Calculated properties

We ran LDA on L10 VRh and found that its V/N is 12.9 Å^3/atom. When VRh (P4/mmm) is measured, the volume is 13.58 Å³/atom (diffraction).
We ran SevenNet-l3i5 (machine-learned potential) on MgHfAg4 (space group Cmmm) (at 1.5 GPa) and found that its V/N is 18.4 Å^3/atom.
We ran r2SCAN on Mg$_2$CdPt$_3$Zn$_2$ (space group Immm) and found that its V/N is 15.6 Å^3/atom.
When Hf$_5$SnSe$_{12}$ (space group F222) is calculated with PBEsol, the V/N is 25.1 Å^3/atom.
When Zr$_2$TiNb$_6$ (space group Fmmm) (at 3 GPa) is calculated with r2SCAN, the V/N is 18.6 Å^3/atom.
We ran PBEsol on Mg$_2$Al$_3$InSe$_8$ (space group R$\bar{3}$m) and found that its V/N is 22.9 Å^3/atom.
We ran PET-MAD-S 1.6 (machine-learned potential) on ScIn4N5 (space group I4/m) and found that its V/N is 12.3 Å^3/atom.
We ran PBEsol on BaAl$_2$Se$_4$ (space group I4/m) and found that its V/N is 27.2 Å^3/atom.
We ran LAK on HfRh$_2$Ga (space group I4/mmm) and found that its V/N is 15.9 Å^3/atom.
We ran MS1 on NaAu$_3$TiTe$_4$ (space group P$\bar{4}$3m) and found that its V/N is 29.4 Å^3/atom.
We ran PBEsol+D3 on BaCaH2N2 (space group I41md) and found that its V/N is 14.1 Å^3/atom.
We ran MACE-MPA-0 (machine-learned potential) on ZnSnF6 (space group R-3) and found that its V/N is 15.0 Å^3/atom. In experiments on it, the volume is 13.55 Å³/atom (diffraction).
We ran HISS on Gd5O12ScTe (space group P1) and found that its V/N is 13.7 Å^3/atom.
We ran PET-OMat-S (machine-learned potential) on Ge2SiN4 (space group Fd-3m) (+1% biaxial strain in the (111) plane) and found that its V/N is 9.8 Å^3/atom.
When InGa$_3$N$_2$As$_2$ (space group R3m) is calculated with PBEsol, the V/N is 17.7 Å^3/atom.
When LiInTe$_2$ (space group P$\bar{3}$m1) is calculated with MACE-MPA-0 (machine-learned potential), the V/N is 27.3 Å^3/atom.